Computed values

According to DFT (PBEsol), Mn2Au4Ag3 (C2/m) has a volume per atom of 16.2 Å³/atom.

At the PET-OMAD-S (machine-learned potential) level, CoNbTa2Zr2 (C2/m) (-1% strain applied along the [001] axis) shows a volume per atom of 18.1 Å³/atom.

At the DFT (r2SCAN) level, Co3NiSi8 (Cmmm) (-0.8% isotropic strain within the (001) plane) shows a volume per atom of 12.4 Å³/atom.

At the DFT (PBEsol) level, SrAu5Zn (I-4m2) (at 5 GPa) shows a volume per atom of 18.3 Å³/atom.

Experimentally, C7H10N2O2 (P-1) at ambient pressure has a volume of 9.08 Å³/atom (diffraction). According to r²SCAN+rVV10, C7H10N2O2 (P-1) (external pressure of 4 GPa) has a volume per atom of 6.9 Å³/atom.

According to PET-OMat-S (machine-learned potential), AgScSe2 (P-3m1) (+1.5% isotropic strain within the (10-10) plane) has a volume per atom of 22.4 Å³/atom.

According to hybrid DFT (HSE06), Zn3Mg5S8 (Pm) has a volume per atom of 21.6 Å³/atom.

At the MACE-MPA-0 (machine-learned potential) level, Cu2ErAs2 (P-3m1) shows a volume per atom of 18.5 Å³/atom.

According to rev-vdW-DF2, GaBiSe2Te (P3m1) (+1.6% biaxial strain in the (0001) plane) has a volume per atom of 27.6 Å³/atom.

According to MACE-MPA-0 (machine-learned potential), NiIr2 (P-3m1) has a volume per atom of 13.5 Å³/atom.

Experiment gives C22H12S4 (P-1) at ambient pressure a volume of 10.92 Å³/atom (93 K, diffraction). At the PET-MAD-S 1.6+D3(BJ) (machine-learned potential) level, C22H12S4 (P-1) (external pressure of 1 GPa) shows a volume per atom of 10.1 Å³/atom.

According to DFT (PBEsol), MnUBa2S6 (Fm-3m) has a volume per atom of 23.8 Å³/atom.